* Hg2P2Se6 [P-31c]: DFT-HSE06 calculated energy band gap 1.09 eV
* rhombohedral MgCr5SeS7 [R3m, No. 160]: DFT-r2SCAN calculated energy band gap 0.00 eV
* hexagonal CsLuI3 [P63/mmc, No. 194]: DFT-HSE06 calculated energy band gap 0.00 eV
* NaH [F-43m]: DFT-HSE06 calculated energy band gap 4.62 eV
* barite-type CsClO4: DFT-r2SCAN calculated energy band gap 6.58 eV
* β-Cu2HgI4 [I-42m, No. 121]: DD-RSH-CAM with spin-orbit coupling calculated energy band gap 2.31 eV [experiment: Cu2HgI4 (I-42m): band gap 1.96 eV (film, optical measurement)]
* LiAgTe2F10 [P-1]: DD-r²SCANH with spin-orbit coupling calculated energy band gap 7.97 eV
* rhombohedral NaLuCdTe3 [R3m, No. 160]: DFT-HSE06 calculated energy band gap 1.98 eV
* rock-salt AgF [Fm-3m, No. 225]: DFT-HSE06 calculated energy band gap 1.36 eV [experiment: band gap 2.8 eV (rocksalt, indirect)]
* MnTcO3 [R-3]: r²SCAN+U calculated energy band gap 1.52 eV
* monoclinic CsNaBe2O3 [Cm, No. 8]: DFT-HSE06 calculated energy band gap 4.45 eV
* tetragonal SiAs2 [P-421m, No. 113]: DFT-HSE06 calculated energy band gap 1.27 eV
* cubic CaSO4 [P-43m, No. 215]: DFT-r2SCAN calculated energy band gap 6.20 eV
* monoclinic Te2S [C2, No. 5]: r²SCAN+rVV10 calculated energy band gap 0.81 eV
* rhombohedral Ra2LaBiO6 [R3, No. 146]: DFT-HSE06 calculated energy band gap 3.07 eV
* Pd2SBr2 [I41/amd]: DFT-HSE06 calculated energy band gap 1.96 eV
* tetragonal Rb3PdH3 [P4/mbm, No. 127]: DFT-HSE06 calculated energy band gap 2.45 eV
* tetragonal Li3VO4 [I-42m, No. 121]: DFT-r2SCAN calculated energy band gap 4.46 eV [experiment: Li3VO4 (Pmn21): optical gap 3.87 eV (single crystal, UV-visible transmission edge)]
* triclinic LiMgBO3 [P-1, No. 2]: DFT-r2SCAN calculated energy band gap 5.52 eV
* orthorhombic HgBrCl [Cmc21, No. 36]: DFT-HSE06 calculated energy band gap 3.70 eV
* orthorhombic SrMgSi [Pnma, No. 62]: DFT-r2SCAN calculated energy band gap 0.24 eV
* Ca2MgF6 [Immm]: DFT-HSE06 calculated energy band gap 9.07 eV
* cubic Tl2AgCuF6 [Fm-3m, No. 225]: DFT-HSE06 calculated energy band gap 2.07 eV
* orthorhombic UNpMnB6 [Pbam, No. 55]: DFT-r2SCAN calculated energy band gap 0.00 eV